DFT results

Q: What does DFT (PBEsol) give for NbVB in P3m1 (on the lattice of NbVC)?
A: The density of states within about 0.2 eV of the Fermi energy is 0.676 states/eV per atom, the mean Fermi velocity ⟨v_F⟩ is 3.610 10⁵ m/s, the direction-averaged Drude plasma frequency is 4.677 eV, the in-plane Drude plasma frequency is 5.166 eV, the ħω_p,c is 3.500 eV and the orientation-averaged ρλ product is 8.963 10⁻¹⁶ Ω m².

Q: What does SevenNet-0 (machine-learned potential) give for hcp osmium (biaxial ε_∥ = -0.8%, (0001) plane)?
A: The strain energy per atom is 1.663 meV atom⁻¹ and the average in-plane stress (σ_xx + σ_yy)/2 (tensile > 0) is -2.109 GPa.

Q: What does r2SCAN meta-GGA give for B2AsSb in R3m (uniaxial strain ε = +3% along [0001])?
A: The cell volume per atom is 16.3 Å³/atom.

Q: What does DFT (PBEsol) give for B4 zinc(II) oxide (4 GPa)?
A: The volume strain ε_V is -2.529 %.

Q: What does HSE06 hybrid DFT give for gallium aluminum phosphide (GaAl2P3) in P3m1?
A: The theoretical direct band gap is 3.033 eV.

Task: estimate the DFT (PBE) result for hafnium vanadium tungsten carbide (HfVWC2) in R3m.
Answer: theoretical band gap 0.00 eV

Q: What does DFT-LDA give for zinc-blende indium(III) phosphide (biaxial ε_∥ = +1.5%, (001) plane) (remark: doubtful: the gap is so narrow that the bands may be inverted)?
A: The CBM effective mass is 0.03 m₀.
Measurements on unstrained InP (zincblende, F-43m) find an electron mass of 0.077 m_e (300 K).

Task: estimate the DFT-LDA result for molybdenum vanadium carbide (MoVC2) in P-3m1.
Answer: cell volume per atom 9.5 Å³/atom

Task: estimate the HSEsol result for spinel dimagnesium silicate.
Answer: theoretical band gap 6.83 eV
In the lab, Mg2SiO4 (Pnma) shows an optical gap of 8.4 eV (optical absorption and reflectivity).

Task: estimate the DFT (PBEsol) result for B1 muriate of potash (4 GPa).
Answer: cell volume per atom 26.3 Å³/atom
Experiment gives KCl (Fm-3m) at ambient pressure a volume of 30.94 Å³/atom (diffraction).

Task: estimate the DFT-LDA result for HfSiC2 in P3m1 (uniaxial strain ε = +3% along [1-100]).
Answer: cell volume per atom 12.9 Å³/atom

Task: estimate the DFT (PBEsol) result for rubidium lithium selenide (RbLiSe) in P4/nmm (in the RbLiS lattice).
Answer: CBM effective mass 0.26 m₀

Q: What does DFT (PBEsol) give for mercury magnesium sulfide (HgMgS2) in R3m?
A: The incompressibility is 59 GPa.

Q: What does r2SCAN meta-GGA give for Ag3In in P-3m1?
A: The cell volume per atom is 18.9 Å³/atom.
As measured, Ag3In (Pm-3m) has a volume of 17.79 Å³/atom (diffraction).

Q: What does DFT-LDA give for hcp elemental silver (remark: without LO-TO splitting)?
A: The highest optical phonon frequency at Γ is 204 1/cm.

Q: What does HSE06 hybrid DFT give for CaGaSiH in P3m1 (biaxial ε_∥ = +3%, (0001) plane)?
A: The theoretical direct band gap is 1.465 eV.